Ge2SbGaTe5 (P3m1, #156) by LDA -> cell volume per atom 27 Å³ per atom
TiHf3N4 (Pmm2, #25), -0.75% uniaxial strain parallel to [001] by r2SCAN -> calculated VBM–CBM gap 0.0 eV
BiTlS2 (R-3m, #166), -0.75% isotropic strain within the (0001) plane by PBE -> lowest optical phonon frequency at Γ (imaginary shown as negative) 36.91 cm⁻¹
wurtzite GaN (P6_3mc, #186) by PBE+D3(BJ)-ATM (remark: without LO-TO splitting) -> top zone-centre optical mode 672 cm⁻¹; vs expt.: highest zone-centre phonon 692 cm⁻¹ (300 K, inelastic x-ray scattering)
Pb2SnTiO6 (Amm2) by PBEsol -> m_e* 0.36 m0
NbMoTe4 (P-6m2, #187) by rev-vdW-DF2 -> cell volume per atom 26 Å³ per atom
Al5Ag3 (Amm2, #38) by PBEsol -> length of lattice vector a 2.902 Å, lattice constant b 7.984 Å, c-axis length 11.24 Å, mass per unit volume 5.845 g cm⁻³, average nearest-neighbor distance 2.780 Å
HfTe2I2, sheet by HSE06 -> electron affinity 3.9 eV
GaInPSb (Pmm2, #25), -1.6% isotropic strain within the (010) plane by PET-MAD-S 1.6 (machine-learned potential) (remark: without LO-TO splitting) -> top zone-centre optical mode 312 cm⁻¹
V2Ti (Fd-3m, #227), using the HfV2 cell parameters by r2SCAN -> calculated VBM–CBM gap 0.0 eV
2H-WSe2 (P6_3/mmc, #194), -1% isotropic strain within the (0001) plane by GFN1-xTB (tight binding) -> cell volume per atom 19 Å³ per atom; vs expt.: unstrained WSe2 (P63/mmc): volume 20.26 Å³/atom (diffraction)
Mo5Nb2 (Fmmm, #69), +1% uniaxial strain parallel to [100] by PBEsol -> length of lattice vector a 3.195 Å, lattice constant b 4.489 Å, c-axis length 31.14 Å, mass per unit volume 9.896 g cm⁻³, average nearest-neighbor distance 2.707 Å, shortest Mo–neighbor distance in the first coordination shell 2.682 Å
MgInCH (P4/mmm, #123) by rSCAN (remark: doubtful: it includes the strain energy of another functional's geometry) -> ΔE_f 0.5 eV/atom
AlInAs2 (Amm2, #38) by PBEsol -> compression modulus 80 GPa
Hf2Li6O7 (C2/c, #15), -1.5% isotropic strain within the (001) plane by PET-OMat-S (machine-learned potential) -> cell volume per atom 10 Å³ per atom
InGa2PBi2 (I-4m2) by PET-OMAD-S (machine-learned potential) -> cell volume per atom 29 Å³ per atom
SiSn (Imm2, #44), -1.2% isotropic strain within the (001) plane by GFN1-xTB (tight binding) -> total energy per atom referenced to zero strain 2.005 meV atom⁻¹, mean in-plane stress σ_∥ (positive = tensile) -0.992 GPa
Nb5Ta2C7 (C2/m, #12), ordered, space group C2/m, 38% unlike pairs by PBE -> average DOS within approximately ±0.4 eV of the Fermi level 0.351 states/eV per atom, energy measured from that of the C2/m ordering with an unlike-pair fraction of 33% -0.916 meV atom⁻¹
51R-SiC (R3m, #160), -1% isotropic strain within the (0001) plane by SevenNet-0 (machine-learned potential) -> total energy per atom referenced to zero strain 3.261 meV atom⁻¹, mean in-plane stress σ_∥ (positive = tensile) -5.070 GPa
In4SbP3 (P-43m, #215), +0.8% isotropic strain within the (001) plane by LDA -> total energy per atom referenced to zero strain 0.769 meV atom⁻¹, mean in-plane stress σ_∥ (positive = tensile) 0.613 GPa
SrBaSb4O12 (P2/m, #10), +1.5% uniaxial strain parallel to [100] by vdW-DF2 -> m_e* 0.40 m0
CoPdFeMn (P4mm, #99) by PBEsol -> magnetic moment per atom 2.1 μB per atom
PtHfSi (F-43m, #216) by SevenNet-l3i5 (machine-learned potential) -> compression modulus 148 GPa
NiRu (R-3m, #166), +0.8% isotropic strain within the (0001) plane by PET-OMat-S (machine-learned potential) -> total energy per atom referenced to zero strain 2.491 meV atom⁻¹, mean in-plane stress σ_∥ (positive = tensile) 3.938 GPa